{"formula": "cubic CuLuPdSn", "sg": "No. 216", "xc": "r²SCAN", "crystal density [g/cm³]": 10.76, "mean nearest-neighbour (NN) spacing [Å]": 2.854, "cell length a [Å]": 6.591, "mean Lu-site bond distance (CN = 8) [Å]": 2.854}
{"formula": "AgPt", "sg": "P4/mmm", "case": "3 + 3 superlattice", "xc": "r²SCAN", "basal-plane resistivity due to electron-phonon scattering at 300 K [μΩ cm]": 14.46, "e-ph resistivity at 300 K (I ∥ c) [μΩ cm]": 26.70, "e-ph coupling constant": 0.609, "electronic mean free path at T = 300 K [nm]": 7.587}
{"formula": "Hf2NbSe2Te4", "sg": "P3m1", "xc": "r2SCAN+D3(BJ)", "volume [Å^3/atom]": 27.5}
{"formula": "monoclinic HLaTe₂", "sg": "No. 11", "xc": "HSE06", "calculated bandgap energy [eV]": 1.98}
{"formula": "tetragonal GaMoNbSc", "sg": "No. 99", "xc": "PET-OMat-S (machine-learned potential)", "bulk modulus K [GPa]": 118}
{"formula": "4H-SiC", "sg": "P63mc", "case": "-3.6% biaxial strain in the (0001) plane", "xc": "GGA-PBEsol", "calculated lowest direct bandgap [eV]": 3.042, "expt.": "unstrained SiC (cubic, F-43m): smallest direct gap 6.0 eV (300 K)"}
{"formula": "Cu2B2S3Se", "sg": "C2", "xc": "PET-OMat-S (machine-learned potential)", "Voigt–Reuss–Hill shear modulus [GPa]": 57.92, "Young's modulus (Voigt–Reuss–Hill average) [GPa]": 147.1, "Poisson's ratio ν_H in the Hill approximation": 0.270, "aggregate compressional wave velocity V_P [km s⁻¹]": 6.380, "speed of sound (shear waves, polycrystal) [km s⁻¹]": 3.582, "Debye temperature from elastic constants [K]": 482.4}
{"formula": "monoclinic Ag₃GaIn₂O₆", "sg": "No. 12", "xc": "GGA-PBEsol", "remark": "without LO-TO splitting", "highest optical phonon frequency at Γ [cm^-1]": 618}
{"formula": "trigonal Al₂N₃Sc", "sg": "No. 156", "case": "P = 4 GPa", "xc": "r²SCAN", "dilatation ΔV/V [%]": -2.095}
{"formula": "orthorhombic H₃Mo₂W", "sg": "No. 63", "xc": "r²SCAN", "volume [Å^3/atom]": 8.7}
{"formula": "GaAl3N3P", "sg": "Cm", "xc": "PET-MAD-S 1.6 (machine-learned potential)", "Voigt–Reuss–Hill shear modulus [GPa]": 87.11, "Young's modulus (Voigt–Reuss–Hill average) [GPa]": 220.4, "Poisson's ratio ν_H in the Hill approximation": 0.265, "Vickers hardness (empirical model) [GPa]": 13.15, "aggregate compressional wave velocity V_P [km s⁻¹]": 8.670, "speed of sound (shear waves, polycrystal) [km s⁻¹]": 4.904}
{"formula": "monoclinic cadmium carbodiimide", "sg": "No. 14", "case": "lattice fixed to that of HgCN₂", "xc": "r2SCAN+rVV10", "highest zone-center phonon frequency of the computed cell [cm^-1]": 1985}
{"formula": "MoCoRh5Ge", "sg": "Pmmm", "xc": "HSEsol", "density of electronic states g(E) within roughly 0.2 eV on either side of the Fermi level [states/eV per atom]": 0.415}
{"formula": "R-niobia", "case": "uniaxial ε_[010] = +2%, ε_⊥ = 0", "xc": "DD-r2SCANH", "calculated bandgap energy [eV]": 4.36, "expt.": "unstrained Nb2O5 (Pbam): band gap 3.35 eV (powder, diffuse reflectance)"}
{"formula": "TiNbSi", "sg": "P4/nmm", "xc": "HISS", "density of electronic states g(E) within roughly 0.2 eV on either side of the Fermi level [states/eV per atom]": 0.392}
{"formula": "monoclinic BeMg₂Se₃", "sg": "No. 9", "xc": "MACE-MPA-0 (machine-learned potential)", "remark": "without LO-TO splitting", "highest optical phonon frequency at Γ [cm^-1]": 466}
{"formula": "rhombohedral Al₂Ca₃Te₆", "sg": "No. 146", "xc": "PET-OMAD-S (machine-learned potential)", "ΔH_f [eV/atom]": -0.85}
{"formula": "tetragonal CdLiRbTe₂", "sg": "No. 119", "case": "lattice fixed to that of RbLiMgTe₂", "xc": "HSE06", "calculated bandgap energy [eV]": 2.24}
{"formula": "hexagonal Ir₂Mg₃RhSn₃", "sg": "No. 189", "xc": "GGA-PBEsol", "softest optical mode frequency at q = 0 (negative if unstable) [cm^-1]": 83.74, "basal-plane resistivity due to electron-phonon scattering at 300 K [μΩ cm]": 19.19, "e-ph resistivity at 300 K (I ∥ c) [μΩ cm]": 35.34, "e-ph coupling constant": 0.494, "electronic mean free path at T = 300 K [nm]": 9.020}
{"formula": "orthorhombic Hg₂MgMn₂Te₅", "sg": "No. 44", "xc": "r2SCAN+rVV10", "remark": "not the ground state", "magnetization M [μ_B/atom]": 1.00}
{"formula": "tetragonal Ag₂CuNb", "sg": "No. 123", "case": "lattice fixed to that of NbRu₂Cu", "xc": "HSE06", "density of electronic states g(E) within roughly 0.2 eV on either side of the Fermi level [states/eV per atom]": 0.491, "electron spin polarization in an energy window around E_F [%]": -48.65, "maximum site-projected spin moment [Bohr magnetons]": 1.737}
{"formula": "monoclinic AgSr₂Te₄Y", "sg": "No. 10", "xc": "HSE06", "CBM effective mass [m_e]": 0.38}
{"formula": "orthorhombic B₄Sc₃", "sg": "No. 71", "xc": "PET-OMAD-S (machine-learned potential)", "Voigt–Reuss–Hill shear modulus [GPa]": 101.7, "Young's modulus (Voigt–Reuss–Hill average) [GPa]": 242.1, "Poisson's ratio ν_H in the Hill approximation": 0.190, "aggregate compressional wave velocity V_P [km s⁻¹]": 8.582, "speed of sound (shear waves, polycrystal) [km s⁻¹]": 5.309, "Debye temperature from elastic constants [K]": 767.6}
{"formula": "rhombohedral BiO₆SbSr₂", "sg": "No. 148", "xc": "DD-RSH-CAM", "calculated bandgap energy [eV]": 4.29}
{"formula": "MgIr2Al3", "sg": "P4/mmm", "xc": "SCAN", "density of electronic states g(E) within roughly 0.2 eV on either side of the Fermi level [states/eV per atom]": 0.276}
{"formula": "trigonal HgMg₃Mn₂S₆", "sg": "No. 156", "xc": "PET-OMat-S (machine-learned potential)", "remark": "not the ground state", "volume [Å^3/atom]": 23.4}
{"formula": "tetragonal Ge₂HfO₈Si", "sg": "No. 119", "xc": "GGA-PBEsol", "remark": "without LO-TO splitting", "highest optical phonon frequency at Γ [cm^-1]": 960}
{"formula": "trigonal Cd₂RaSb₂", "sg": "No. 164", "case": "P = 4 GPa", "xc": "HSE06", "calculated bandgap energy [eV]": 0.68}
{"formula": "monoclinic Bi₄CdSr₄Zn", "sg": "No. 8", "xc": "GGA-PBEsol", "volume [Å^3/atom]": 33.5}
{"formula": "tetragonal CuW", "sg": "No. 123", "xc": "r2SCAN+rVV10", "ΔH_f [eV/atom]": 0.40}
{"formula": "Na2AlGaS4", "sg": "I-42m", "case": "on the lattice of Na2AlGaSe4", "xc": "WC", "calculated lowest direct bandgap [eV]": 2.473}
{"formula": "4H-germanium", "case": "+3.6% biaxial strain parallel to (112̄0)", "xc": "Tersoff (force field)", "elastic strain energy [meV atom⁻¹]": 29.51, "average of the two in-plane principal stresses (tension taken as positive) [GPa]": 5.435}